Calculated properties

According to r²SCAN, Pb$_3$BiV$_3$O$_{12}$ [Cc, #9] has a lattice parameter a of 10.804 Å, a unit-cell parameter b of 15.272 Å and a c-axis lattice parameter of 9.350 Å.
As measured, Cu3VS4 (P-43m) has a = 5.37 Å (cubic, primitive cell). According to revTPSS, sulvanite (Cu$_3$VS$_4$) has a lattice parameter a of 5.355 Å.
Experimentally, Sc3CrO6 (R-3) has a = 8.82, c = 10.22 Å. According to PBE+U, Sc$_3$CrO$_6$ [R-3, #148] has a lattice parameter a of 8.830 Å and a c-axis lattice parameter of 10.314 Å.
In experiments on SiB6 (Pm-3m), a = 4.13 Å (diffraction). According to PBE+D3, silicon hexaboride [Pm-3m, #221] (remark: D3 may have made this false) has a lattice parameter a of 4.101 Å.
When YMg (Pm-3m) is measured, a = 3.79 Å (CsCl type, 298 K). According to MS2, B2 YMg [Pm-3m] has a lattice parameter a of 3.787 Å.
According to r2SCAN0, InAlP$_2$ [I-42d, #122] has a lattice parameter a of 5.665 Å and a c-axis lattice parameter of 11.279 Å.
When ZrMo2 (Fd-3m) is measured, a = 7.589 Å. At the GGA-PBE level, C15 ZrMo2 [Fd-3m] shows a lattice parameter a of 7.613 Å.
When Zr2Ni (I4/mcm) is measured, a = 6.49, c = 5.252 Å. According to PBE+D3, C16 Zr$_2$Ni has a lattice parameter a of 6.430 Å and a c-axis lattice parameter of 5.146 Å.
As measured, Cs2CrO4 (Pnma) has a = 8.363, b = 6.226, c = 11.135 Å (diffraction, on the paper's own axes). According to r²SCAN, dicesium chromate [Pnma, #62] has a lattice parameter a of 8.453 Å and a c-axis lattice parameter of 11.204 Å.
Experiment gives HoIr (Pm-3m) a = 3.383 Å (CsCl type). According to BEEF-vdW, HoIr [Pm-3m, #221] has a lattice parameter a of 3.421 Å.
Measurements on DyNiSb (F-43m) find a = 6.298 Å (MgAgAs type (half-Heusler)). At the HSE level, DyNiSb [F-43m] shows a lattice parameter a of 6.304 Å.
As measured, VAl3 (I4/mmm) has a = 3.78, c = 8.33 Å (D0_22). According to HSE, D022 vanadium trialuminide has a lattice parameter a of 3.734 Å and a c-axis lattice parameter of 8.246 Å.
Experimentally, Ag7AsS6 (P213) has a = 10.475 Å (diffraction). According to optB88-vdW, Ag7AsS6 [P213] has a lattice parameter a of 10.561 Å.
When BiVO4 (I41/amd) is measured, a = 7.3, c = 6.457 Å (powder). At the rVV10 level, dreyerite (bismuth vanadium tetraoxide) shows a lattice parameter a of 7.379 Å and a c-axis lattice parameter of 6.534 Å.
According to B3LYP, Mg48Si34O85(OH)62 [Pm] has a lattice parameter a of 7.412 Å, a unit-cell parameter b of 9.292 Å, a c-axis lattice parameter of 43.694 Å and a unit-cell angle β of 91.28 deg.
In experiments on Co2MnGe (Fm-3m), a = 5.743 Å (L2_1 Heusler, bulk). According to HSEsol, Co$_2$MnGe [Fm-3m, #225] has a lattice parameter a of 5.656 Å.